an optimally tuned hybrid run on TiSc₂O₅ (Cmc2₁, no. 36) finished: calculated E_gap = 5.64 eV
BEEF-vdW run on La3Ni2Cu3 (Cmcm) finished: calculated E_gap = 0.00 eV
HSE run on In₄HgP₄S (R3m, no. 160) finished: calculated E_gap = 1.17 eV
GW (G0W0@r²SCAN) run on Be₄LiP₃ (R3̄m, no. 166) finished: calculated E_gap = 1.75 eV
HSE06+D3 run on InScS₃ (I4₁/amd, no. 141) finished: calculated E_gap = 2.49 eV
HSE run on Ir₂Sr₃O₇ (P2/c, no. 13) finished: calculated E_gap = 1.34 eV [measured: Ir2Sr3O7 (phase not stated): band gap = 0.18 eV (charge gap, approximate)]
r²SCAN run on Ni₇Fe₅ (C2/m, no. 12) finished: calculated E_gap = 0.00 eV
an optimally tuned hybrid with spin-orbit coupling run on yttrium indium oxide (P6₃cm, no. 185) finished: calculated E_gap = 4.34 eV [measured: band gap = 3.8 eV (powder, diffuse reflectance edge)]
r²SCAN run on ordered RhIn₀.₅Al₀.₅ (P4/mmm, no. 123) finished: calculated E_gap = 0.00 eV
G0W0 with spin-orbit coupling run on YAl7N8 (Cm) finished: calculated E_gap = 5.04 eV
HSE06+D3 run on Pb3SnTe4 (R-3m) finished: calculated E_gap = 0.76 eV
r²SCAN+rVV10 run on ordered In₀.₅Ga₀.₅N (Pna2₁, no. 33) finished: calculated E_gap = 0.98 eV [measured: In0.5Ga0.5N (alloy, wurtzite, P63mc): band gap = 1.75 eV (film, 295 K, optical absorption)]
an optimally tuned hybrid run on BeNa₂B₂O₅ (C2/c, no. 15) finished: calculated E_gap = 8.99 eV
HSE06+D3 run on Sb₂TeSe₂ (R3m, no. 160) finished: calculated E_gap = 0.45 eV
evGW0 run on In₂ZnGeN₄ (I4̄2m, no. 121) finished: calculated E_gap = 1.67 eV
QSGW run on zinc-blende GaSb (F-43m) finished: calculated E_gap = 1.17 eV [measured: band gap = 0.72 eV (zinc blende, 300 K, optical absorption)]
r²SCAN+rVV10 run on Zr₃Ge (P4₂/n, no. 86) finished: calculated E_gap = 0.00 eV [measured: band gap = 0 eV (tP32 (Ti3P), a metal, no gap)]
HSE run on YAlGeO5 (Pbam) finished: calculated E_gap = 6.06 eV
HSE run on CaTe₂O₅ (P2₁/c, no. 14) finished: calculated E_gap = 4.72 eV
r²SCAN run on Pd₅TcSc₆ (Cmmm, no. 65) finished: calculated E_gap = 0.00 eV
r²SCAN+U run on zinc ferrite (Imma, no. 74) finished: calculated E_gap = 1.77 eV [measured: ZnFe2O4 (spinel, Fd-3m): band gap = 1.9 eV]
HSE run on pyrite platinum pernitride finished: calculated E_gap = 2.54 eV
r²SCAN run on Sc₁₂Cu₁₁Sr₁₂TlSe₃₆ (Imm2, no. 44) finished: calculated E_gap = 0.58 eV
r²SCAN run on AuSrO₂ (C2/m, no. 12) finished: calculated E_gap = 1.82 eV
r²SCAN run on ScAgBa₂O₄ (P4/mmm, no. 123) finished: calculated E_gap = 2.33 eV
HSE06+D3 run on Ag2MgGeTe4 (I-42m) finished: calculated E_gap = 0.92 eV
HSE run on ZrCuLiTe₃ (Pnma, no. 62) finished: calculated E_gap = 0.82 eV
r²SCAN run on Zr₃Te₂S₄ (P3m1, no. 156) finished: calculated E_gap = 0.00 eV
r²SCAN run on LaB6 (Pm-3m) finished: calculated E_gap = 0.00 eV
r²SCANh run on Sr4Zr4O11 (Pm) finished: calculated E_gap = 0.73 eV
r²SCAN+U run on LiZn7Ni8O16 (R-3m) finished: calculated E_gap = 0.00 eV
HSE run on TaAl₃₁O₄₈ (R3, no. 146) finished: calculated E_gap = 1.91 eV